{"compound": "InGaAl2P4", "space_group": "#82", "system": "Ge_Al (site 2 of 2), 1 in every 10 substituted", "method": "HSE06", "computed maximum bandgap in the neighbourhood of the Fermi energy [eV]": 2.064, "computed highest occupied to lowest unoccupied eigenvalue gap [eV]": 0.000}
{"compound": "KNaLi2S2", "space_group": "#99", "method": "HSE06", "computed maximum bandgap in the neighbourhood of the Fermi energy [eV]": 3.689, "computed highest occupied to lowest unoccupied eigenvalue gap [eV]": 3.689}
{"compound": "Hf3S4Se2", "space_group": "#157", "system": "neutral V_S (site 1 of 2), 27-atom supercell", "method": "r²SCAN+rVV10", "computed maximum bandgap in the neighbourhood of the Fermi energy [eV]": 1.447, "computed highest occupied to lowest unoccupied eigenvalue gap [eV]": 0.000}
{"compound": "CdGeP2 chalcopyrite", "system": "Pb_Cd, 1 in every 10 substituted", "experiment": "undoped CdGeP2 (I-42d): band gap 1.7 eV (single crystal, absorption edge and electroreflectance)", "method": "HSE06", "computed maximum bandgap in the neighbourhood of the Fermi energy [eV]": 0.791, "computed highest occupied to lowest unoccupied eigenvalue gap [eV]": 0.791}
{"compound": "CuHfNS", "space_group": "#166", "method": "r²SCAN+rVV10", "computed maximum bandgap in the neighbourhood of the Fermi energy [eV]": 1.136, "computed highest occupied to lowest unoccupied eigenvalue gap [eV]": 1.136}
{"compound": "Mg2NbIr", "space_group": "#216", "system": "neutral V_Ir, 64-atom supercell", "method": "LDA", "computed maximum bandgap in the neighbourhood of the Fermi energy [eV]": 0.211, "computed highest occupied to lowest unoccupied eigenvalue gap [eV]": 0.000}
{"compound": "CsVI3", "space_group": "#194", "system": "neutral native vanadium interstitial, 30-atom supercell", "method": "SOGGA11-X", "remark": "not the ground state", "computed maximum bandgap in the neighbourhood of the Fermi energy [eV]": 3.941, "computed highest occupied to lowest unoccupied eigenvalue gap [eV]": 3.941, "total spin moment per cell [μB]": 15, "maximum atom-resolved spin moment [μB]": 2.693}
{"compound": "Sc4GaAl3N8", "space_group": "#8", "system": "Si_N (site 6 of 8), 1 in every 24 substituted", "method": "DD-r²SCANH", "computed maximum bandgap in the neighbourhood of the Fermi energy [eV]": 1.364, "computed highest occupied to lowest unoccupied eigenvalue gap [eV]": 1.364, "total spin moment per cell [μB]": 1, "maximum atom-resolved spin moment [μB]": 0.102}
{"compound": "FrRhF6", "space_group": "R-3", "method": "HSE06", "computed maximum bandgap in the neighbourhood of the Fermi energy [eV]": 2.518, "computed highest occupied to lowest unoccupied eigenvalue gap [eV]": 1.979, "maximum atom-resolved spin moment [μB]": 1.201}
{"compound": "KN2O2SF5", "space_group": "#11", "method": "HSE06+D3", "computed maximum bandgap in the neighbourhood of the Fermi energy [eV]": 5.591, "computed highest occupied to lowest unoccupied eigenvalue gap [eV]": 5.591}
{"compound": "La3LuO6", "space_group": "R-3", "system": "N substituting for O (site 1 of 2), 1 in 24", "method": "HSE06", "computed maximum bandgap in the neighbourhood of the Fermi energy [eV]": 2.356, "computed highest occupied to lowest unoccupied eigenvalue gap [eV]": 2.356, "total spin moment per cell [μB]": 1, "maximum atom-resolved spin moment [μB]": 0.770}
{"compound": "Pb4S3Se", "space_group": "#65", "method": "DSH", "computed maximum bandgap in the neighbourhood of the Fermi energy [eV]": 0.599, "computed highest occupied to lowest unoccupied eigenvalue gap [eV]": 0.599}